{"compound": "Nb5Ta2Ti", "space_group": "I4/mmm, no. 139", "method": "LDA", "DOS within ~0.2 eV of EF [states/eV per atom]": 1.610}
{"compound": "Sn2SSe3", "space_group": "C2, no. 5", "method": "LDA", "remark": "doubtful: it relaxed to a cell whose proportions differ from the given one's by over 8%", "ΔEf [eV per atom]": -0.26}
{"compound": "ScRhPtPd", "space_group": "Pmmm", "method": "HSE06", "transverse elastic wave velocity in the polycrystal [km s⁻¹]": 2.643, "Debye temperature from elastic constants [K]": 354.3}
{"compound": "Hf2NbV5S12", "space_group": "P1", "system": "+1.2% biaxial strain in the (001) plane", "method": "r2SCAN", "lowest zone-center optical phonon frequency (negative if imaginary) [cm-1]": 67.04}
{"compound": "B2Ga2Al3As7", "space_group": "R3m", "method": "r²SCAN+D3(BJ)", "hole effective mass mh* harmonically averaged over directions [mₑ]": 0.183}
{"compound": "AgWZr", "space_group": "P4/nmm, no. 129", "method": "HSE06", "average volume per atom [Å³ per atom]": 18.2}
{"compound": "Zn2Ba3Sb4", "space_group": "C2/m, no. 12", "method": "r2SCAN", "average distance from the Sb site to its first coordination shell [Å]": 2.796}
{"compound": "Sc3MgAg2", "space_group": "P4/mmm", "method": "PBEsol", "ΔEf [eV per atom]": -0.21}
{"compound": "TaInY2O7", "space_group": "Ama2, no. 40", "method": "r2SCAN", "lowest zone-center optical phonon frequency (negative if imaginary) [cm-1]": 58.35, "average ε∞": 4.376, "n_avg (long-wavelength limit, mean over directions)": 2.092}
{"compound": "In4GaAl3As8", "space_group": "P-4m2", "method": "PBEsol", "calculated band gap [eV]": 0.42}
{"compound": "Mo2WS4Te2", "space_group": "Cm, no. 8", "method": "PET-OMat-S+D3(BJ) (machine-learned potential)", "Voigt–Reuss–Hill shear modulus [GPa]": 35.31, "Young's modulus (Voigt–Reuss–Hill average) [GPa]": 88.59, "Poisson's ratio from the Hill-averaged bulk and shear moduli": 0.254}
{"compound": "Al2PBi", "space_group": "I-42d, no. 122", "method": "PET-OMat-S (machine-learned potential)", "Voigt–Reuss–Hill shear modulus [GPa]": 32.24, "Young's modulus (Voigt–Reuss–Hill average) [GPa]": 81.11, "C11 [GPa]": 85.26, "C12 [GPa]": 39.90, "C13 [GPa]": 41.74, "C33 [GPa]": 84.93}
{"compound": "Mg3RbKGeP4", "space_group": "P2, no. 3", "system": "-1.2% [001] uniaxial strain", "method": "HSE06", "longest P–neighbour distance in the first coordination sphere [Å]": 2.673, "mean strain normal to the load axis [%]": 0.305}
{"compound": "BiBa2Cs2Sb", "space_group": "P-4m2, no. 115", "method": "PBEsol", "C33 [GPa]": 28.96, "C44 [GPa]": 3.75, "Poisson's ratio from the Hill-averaged bulk and shear moduli": 0.359, "polycrystalline longitudinal sound velocity [km s⁻¹]": 2.270, "transverse elastic wave velocity in the polycrystal [km s⁻¹]": 1.065, "Debye temperature from elastic constants [K]": 96.13}
{"compound": "ScSeCl", "space_group": "Pmmn", "method": "r²SCAN+rVV10", "average volume per atom [Å³ per atom]": 24.7}
{"compound": "SnAg5Sb", "space_group": "P4/mmm, no. 123", "method": "HSE06", "ΔEf [eV per atom]": 0.04}
{"compound": "CrB-type yttrium monosilicide", "space_group": "Cmcm, no. 63", "system": "+1.6% [100] uniaxial strain", "method": "PET-OMat-S (machine-learned potential)", "lowest zone-center optical phonon frequency (negative if imaginary) [cm-1]": 141.6}
{"compound": "In2Si", "space_group": "I4/mcm, no. 140", "method": "HSEsol", "average volume per atom [Å³ per atom]": 22.2}
{"compound": "NiPt2Co", "space_group": "P-1, no. 2", "method": "HSE06", "calculated band gap [eV]": 0.00}
{"compound": "chromium dinitride", "space_group": "P63/mmc, no. 194", "method": "r2SCAN", "unit-cell edge length a [Å]": 2.714, "unit-cell parameter c [Å]": 7.320, "ρ [g/cm^3]": 5.691, "⟨dNN⟩ [Å]": 1.540, "experimental value": "a = 2.747, c = 7.367 Å (synchrotron X-ray diffraction at 0.1 MPa)"}
{"compound": "HfZrGe2O8", "space_group": "I-4m2", "system": "-0.8% biaxial strain in the (100) plane", "method": "r2SCAN", "lowest zone-center optical phonon frequency (negative if imaginary) [cm-1]": 100.7, "κl,avg (300 K) [W m⁻¹ K⁻¹]": 12.58, "lattice thermal conductivity perpendicular to the c axis at 300 K [W m⁻¹ K⁻¹]": 12.03, "lattice thermal conductivity in the c direction at 300 K [W m⁻¹ K⁻¹]": 13.67, "isotropic average of the lattice thermal conductivity tensor at 300 K in the absence of isotopic disorder [W m⁻¹ K⁻¹]": 12.69}
{"compound": "TiAuGa", "space_group": "F-43m", "method": "LDA", "Poisson's ratio from the Hill-averaged bulk and shear moduli": 0.338, "polycrystalline longitudinal sound velocity [km s⁻¹]": 4.692, "transverse elastic wave velocity in the polycrystal [km s⁻¹]": 2.321, "Debye temperature from elastic constants [K]": 297.2}
{"compound": "InNb5", "space_group": "P4/mmm, no. 123", "method": "N12", "average volume per atom [Å³ per atom]": 18.2}
{"compound": "W4C2SiGe", "space_group": "P-6m2, no. 187", "system": "using the Ta4C2SiGe cell parameters", "method": "r2SCAN", "DOS within ~0.2 eV of EF [states/eV per atom]": 0.491}
{"compound": "ScInS2", "space_group": "R3m", "method": "PET-OMAD-S (machine-learned potential)", "remark": "without LO-TO splitting", "highest-frequency Γ mode without LO–TO splitting [cm-1]": 314}
{"compound": "LaCu2InO4", "space_group": "P-3m1", "method": "vdW-DF-C09", "C33 [GPa]": 240.0, "C44 [GPa]": 7.72, "Poisson's ratio from the Hill-averaged bulk and shear moduli": 0.412, "polycrystalline longitudinal sound velocity [km s⁻¹]": 5.030, "transverse elastic wave velocity in the polycrystal [km s⁻¹]": 1.944, "Debye temperature from elastic constants [K]": 260.0}
{"compound": "SnCu2BeTe4", "space_group": "I-4, no. 82", "method": "r²SCAN+SOC", "remark": "doubtful: the gap is so narrow that the bands may be crossed or inverted", "calculated band gap [eV]": 0.09}
{"compound": "AuCs5Cl4", "space_group": "I4/mmm, no. 139", "method": "PET-OMat-S (machine-learned potential)", "C44 [GPa]": 3.66, "Poisson's ratio from the Hill-averaged bulk and shear moduli": 0.276, "polycrystalline longitudinal sound velocity [km s⁻¹]": 2.221, "transverse elastic wave velocity in the polycrystal [km s⁻¹]": 1.236, "Debye temperature from elastic constants [K]": 114.6}
{"compound": "BiPtLaO6", "space_group": "P312, no. 149", "method": "r2SCAN", "lowest zone-center optical phonon frequency (negative if imaginary) [cm-1]": 96.11, "average ε∞": 5.579, "n_avg (long-wavelength limit, mean over directions)": 2.362, "optical anisotropy Δn (ne − no)": -0.434}
{"compound": "HfZr2C2", "space_group": "R-3m", "system": "on the lattice of HfTi2C2", "method": "r2SCAN", "electron-phonon resistivity at 300 K [micro-ohm cm]": 14.6}
{"compound": "NaLi2MoF6", "space_group": "R-3", "system": "+1.5% uniaxial strain along [0001]", "method": "TASK", "largest atomic spin magnetic moment [μ_B]": 2.714}
{"compound": "AuPt5", "space_group": "P4/mmm, no. 123", "system": "+2.4% biaxial (001) strain at constant perpendicular cell length", "method": "BEEF-vdW", "lowest zone-center optical phonon frequency (negative if imaginary) [cm-1]": 36.66}